Crystal & Space group & Case & Functional & Remark & Result & experiment \\
\hline
layered hexagonal AlN & P63/mmc & - & DFT (PBEsol) & without LO-TO splitting & highest optical phonon frequency at Γ 688 cm^-1 & AlN (F-43m): highest zone-centre phonon = 646 cm⁻¹ (film, infrared spectroscopic ellipsometry) \\
FeI3O9 & P63 & - & r2SCAN meta-GGA & not the ground state & magnetic moment per atom 0.4 μ_B/atom & - \\
BaCaTi2O6 & P4/mmm & +4.5% biaxial (110) strain at constant perpendicular cell length & r2SCAN meta-GGA & - & average nearest-neighbor distance 2.163 angstrom; shortest O–neighbor distance in the first coordination shell 1.963 angstrom; d_max from O to its first coordination shell 2.138 angstrom & - \\
In2Ga3SbAs4 & R3m & - & PET-MAD-S 1.6 (machine-learned potential) & - & lowest q = 0 optical phonon frequency ν_opt (minus sign if imaginary) 32.18 cm^-1 & - \\
Pb2TiMoO6 & Fm-3m & - & DFT-LDA & doubtful & magnetic moment per atom 0.0 μ_B/atom & - \\
ScAlSi & P-6m2 & - & r2SCAN meta-GGA & - & E_f -0.5 eV atom⁻¹ & - \\
Fe2PtNi & P4/mmm & - & EAM (force field) & - & cell volume per atom 12 Å3/atom & - \\
nickel & Fm-3m & - & DFT (PBE) & - & DOS near EF (about ±0.2 eV) 1.677 states/eV per atom; ⟨vF⟩ 2.866 10⁵ m/s; spin polarization around the Fermi energy -79.58 %; largest atomic spin magnetic moment 0.673 Bohr magnetons & ordered moment = 0.6 μB (for Ni, reduced to saturation at 0 K) \\
Y2Ni8GaAl & Cmmm & ε_biax = +0.5% in the (010) plane & DFT (PBEsol) & - & length of lattice vector a 4.956 angstrom; length of lattice vector b 8.319 angstrom; length of lattice vector c 7.971 angstrom; ρ 7.520 g/cm³; average nearest-neighbor distance 2.481 angstrom; shortest Al–neighbor distance in the first coordination shell 2.421 angstrom & - \\
Li5PS4Cl2 & Amm2 & -0.75% uniaxial strain along [010] & TPSS & - & average electron effective mass 1.22 mₑ & - \\
Ge2Sb2Te5 & Cm & +2% biaxial strain in the (001) plane & HSE06 hybrid DFT & - & calculated E_gap 0.0 eV & unstrained Ge2Sb2Te5 (hexagonal): optical gap = 0.5 eV (indirect, r = 2, approximate, Tauc plot) \\
MgZnTe2 & P3m1 & - & r2SCAN meta-GGA & doubtful: it includes the strain energy of another functional's geometry & E_f -0.8 eV atom⁻¹ & - \\